DFT results

formula, space group, case, theory, remark, result, measured
MgScZr, I4mm, -, PET-MAD-S 1.6 (machine-learned potential), -, bulk modulus 55 GPa, -
In2AlGaSbAs3, Cm, -, B3PW91, -, computed band gap 1.06 eV, -
ordered Mg0.2Cd0.8O, I-4, -, PBEsol0+SOC, without LO-TO splitting, highest zone-center phonon 526 cm⁻¹, -
In2Ga2P3Sb, Cmm2, -, DFT-r2SCAN, -, electron effective mass 0.07 electron masses, -
epsilon-InSe, P-6m2, -, r2SCAN+D3(BJ), -, computed band gap 0.83 eV, "band gap 1.31 eV (4 K, near-band-edge photoluminescence peak)"
Cu3Au-type VPt3, -, -, DFT-PBEsol, -, density of states within about 0.2 eV of the Fermi level 1.069 states/eV per atom; mean Fermi velocity 2.501 10⁵ m/s; spin polarisation near the Fermi level 74.00 %; largest spin moment on one atom 1.430 μB, "VPt3 (phase not stated): ordered moment 1 μB (for V, 1.7 K, atomically ordered)"
Mg2Sc3Cu, P4/mmm, -, DFT (LDA), doubtful: it includes the strain energy of another functional's geometry, formation energy -0.09 eV per atom, -
MnZn3O4, P-43m, -, DFT-HSE06, -, shear modulus (Hill average) 39.49 GPa; Young's modulus (Hill average) 108.2 GPa; highest zone-centre vibration of the computed cell 539.2 cm⁻¹; largest spin moment on one atom 4.246 μB; energy of mixing from ZnO and MnO in the F-43m structure -8.149 meV/atom; Poisson's ratio (Hill average) 0.369, -
ZrAuGa, F-43m, uniaxial strain ∥ [001]: -0.75%, PBEsol on HSE06 bands with spin–orbit coupling, -, "electron mobility at 300 K (mean over directions) 414.4 cm²/(V s); electron mobility at 300 K (along the stress) 379.6 cm²/(V s); electron mobility at 300 K (across the stress, on average) 431.7 cm²/(V s)", -
ZnNi2Ga, P4/mmm, -, DFT-HSE06, -, bulk modulus 162 GPa, -
Nb4C2SeSTe2, Cm, -, rVV10, without LO-TO splitting, highest zone-center phonon 563 cm⁻¹, -
MgZn3S2Se2, Pm, -, DFT-r2SCAN, -, density 4.190 g/cm³; mean distance to the nearest neighbour 2.392 Å; lattice constant a 6.847 Å; lattice constant b 3.949 Å; lattice constant c 6.876 Å; β of the conventional cell 109.4 °, -